Sc2NO (R-3m) | r2SCAN | a-axis length: 3.156 Å | c: 15.54 Å
AsO₄Ru (I4₁md, no. 109) | r2SCAN | a-axis length: 6.345 Å | c: 6.013 Å
Cl₃RhTe₆ (R-3c, no. 167) | r²SCAN+D3(BJ) | a-axis length: 14.40 Å | c: 9.705 Å [experiment: a = 14.248 Å (single crystal, 293 K, single-crystal X-ray diffraction)]
AlBaInPd₂ (Cmme, no. 67), substitutional Y on the Ba site, substitution level 1/6 | r2SCAN | a-axis length: 6.497 Å | cell parameter along the b axis: 6.515 Å | c: 10.55 Å | average distance from the dopant site to its 17 nearest neighbors: 3.430 Å | lattice volume change on a per-atom basis: -2.261 %
BiPd₂Te₃ (P-3m1, no. 164), substitutional As on the Bi site, substitution level 1/6 | r2SCAN | a-axis length: 8.150 Å | c: 5.253 Å | average distance from the dopant site to its 3 nearest neighbors: 2.684 Å | lattice volume change on a per-atom basis: -1.772 %
NiTa₈ (I4/mmm, no. 139) | r2SCAN | a-axis length: 9.581 Å | c: 3.377 Å | mass per unit volume: 16.14 g/cm3 | mean distance to the closest neighbouring atom: 2.791 Å | closest atom–atom distance: 2.782 Å
NbAu2 (P6/mmm), Zr substituting for Au, 3.12% Zr | r2SCAN | a-axis length: 4.673 Å | c: 2.754 Å | average distance from the dopant site to its 11 nearest neighbors: 2.928 Å | lattice volume change on a per-atom basis: 0.950 %
CGe₅Si₆ (C2, no. 5) | r2SCAN | a-axis length: 11.89 Å | cell parameter along the b axis: 5.333 Å | c: 7.562 Å | mass per unit volume: 3.965 g/cm3 | mean distance to the closest neighbouring atom: 2.194 Å | angle between the a and c axes of the conventional cell: 108.2 °
rock-salt SnSe (Fm-3m), Ir substituting for Sn, 1 in 16 | r2SCAN | a-axis length: 5.967 Å | average distance from the dopant site to its 6 nearest neighbors: 2.615 Å | lattice volume change on a per-atom basis: -2.718 %
BiSc₅Te₄ (C2/m, no. 12), substitutional S on the Te site (site 1 of 2), substitution level 1/12 | r2SCAN | a-axis length: 7.204 Å | cell parameter along the b axis: 20.79 Å | c: 4.152 Å | average distance from the dopant site to its 6 nearest neighbors: 2.492 Å | lattice volume change on a per-atom basis: -1.730 %
BeI₄Zn (I222, no. 23), substitutional Cu on the Zn site, substitution level 1/8 | HSE06+D3 | a-axis length: 6.390 Å | cell parameter along the b axis: 6.450 Å | c: 11.44 Å | average distance from the dopant site to its 4 nearest neighbors: 2.576 Å | lattice volume change on a per-atom basis: 0.111 %
Au₂Nb₃ (I4/mmm, no. 139) | r2SCAN | a-axis length: 3.402 Å | c: 15.29 Å [experiment: a = 3.38, c = 15.18 Å (diffraction)]
Ge₄MoTi (F222, no. 22) | r2SCAN | a-axis length: 4.898 Å | cell parameter along the b axis: 8.695 Å | c: 8.731 Å | mass per unit volume: 7.759 g/cm3 | mean distance to the closest neighbouring atom: 2.590 Å | average nearest-neighbor distance around Mo (CN = 10): 2.770 Å
Hf4SiC2 (P21/m) | r2SCAN | a-axis length: 3.376 Å | cell parameter along the b axis: 11.53 Å | c: 5.799 Å
ZrPdAs (P63/mmc) | r2SCAN | a-axis length: 4.174 Å | c: 14.27 Å
Mg2Cu3Ga (P63/mmc), Sn substituting for Ga, 1 in 6 | r2SCAN | a-axis length: 5.053 Å | c: 8.010 Å | average distance from the dopant site to its 6 nearest neighbors: 2.595 Å | lattice volume change on a per-atom basis: 1.746 %
eta-Ni₂OTi₄, substitutional Sn on the Ti site (16-fold site), substitution level 1/16 | PBEsol | a-axis length: 11.26 Å | average distance from the dopant site to its 2 nearest neighbors: 2.477 Å | lattice volume change on a per-atom basis: 1.867 %
AlRu₃Ta₄ (P4/mmm, no. 123) | r2SCAN | a-axis length: 3.013 Å | c: 14.20 Å | mass per unit volume: 13.58 g/cm3 | mean distance to the closest neighbouring atom: 2.732 Å | closest atom–atom distance: 2.641 Å
NSc₃Zn (Imma, no. 74), substitutional Mo on the Sc site (13-fold site), x_Mo = 16.7% | PBEsol | a-axis length: 6.093 Å | cell parameter along the b axis: 8.405 Å | c: 6.112 Å | average distance from the dopant site to its 2 nearest neighbors: 2.116 Å | lattice volume change on a per-atom basis: -4.189 %
AlFeIrTa (I-4m2, no. 119) | PBEsol | a-axis length: 4.288 Å | c: 6.079 Å
AlNi₄ (C2/m, no. 12) | r2SCAN | a-axis length: 7.812 Å | cell parameter along the b axis: 3.557 Å | c: 5.524 Å
P₂Pd₇Sn (Fmmm, no. 69) | r2SCAN | a-axis length: 5.619 Å | cell parameter along the b axis: 5.655 Å | c: 19.54 Å
CuNb₄Si (P4/mcc, no. 124), substitutional Ag on the Cu site, substitution level 1/8 | r2SCAN | a-axis length: 6.232 Å | c: 5.034 Å | average distance from the dopant site to its 10 nearest neighbors: 2.705 Å | lattice volume change on a per-atom basis: 0.831 %
Sr2CoReO6 (P21/c), F substituting for O (site 1 of 3), 1 in 24 | r2SCAN (remark: not the ground state; doubtful) | a-axis length: 5.603 Å | cell parameter along the b axis: 5.539 Å | c: 9.706 Å | average distance from the dopant site to its 2 nearest neighbors: 2.161 Å | lattice volume change on a per-atom basis: 0.767 %
AgO₄S (I-4, no. 82), substitutional N on the O site, substitution level 1/16 | r2SCAN | a-axis length: 5.653 Å | c: 5.359 Å | average distance from the dopant site to its nearest neighbor: 1.632 Å | lattice volume change on a per-atom basis: 5.288 %
NbPdZr₂ (P4/mmm, no. 123) | r2SCAN | a-axis length: 3.368 Å | c: 6.810 Å | mass per unit volume: 8.205 g/cm3 | mean distance to the closest neighbouring atom: 2.926 Å | closest atom–atom distance: 2.924 Å
HgS₂SeZn₂ (P3m1, no. 156), substitutional Tl on the Hg site, substitution level 1/4 | r2SCAN | a-axis length: 3.991 Å | c: 10.02 Å | average distance from the dopant site to its 4 nearest neighbors: 2.692 Å | lattice volume change on a per-atom basis: 1.695 %
SbTe (P-3m1), Li substituting for Sb (site 2 of 3), 4.17% Li | r²SCAN+D3(BJ) | a-axis length: 4.267 Å | c: 23.99 Å | average distance from the dopant site to its 6 nearest neighbors: 2.983 Å | lattice volume change on a per-atom basis: -2.129 %
Ni3Sn-type InNi₃, substitutional Cu on the Ni site, substitution level 1/18 | PBEsol | a-axis length: 5.273 Å | c: 4.173 Å | average distance from the dopant site to its 12 nearest neighbors: 2.609 Å | lattice volume change on a per-atom basis: 0.319 %
Ge₃SeSn₂Te₄ (R3m, no. 160) | r2SCAN | a-axis length: 4.252 Å | c: 55.53 Å | mass per unit volume: 5.987 g/cm3 | mean distance to the closest neighbouring atom: 2.868 Å | closest atom–atom distance: 2.830 Å
TaWMo4P6 (P1) | r2SCAN | a-axis length: 5.627 Å | cell parameter along the b axis: 5.627 Å | c: 7.187 Å
Ni₃Si (Pm-3m, no. 221), substitutional Ir on the Ni site, substitution level 1/24 | r2SCAN | a-axis length: 3.483 Å | average distance from the dopant site to its 12 nearest neighbors: 2.511 Å | lattice volume change on a per-atom basis: 1.646 %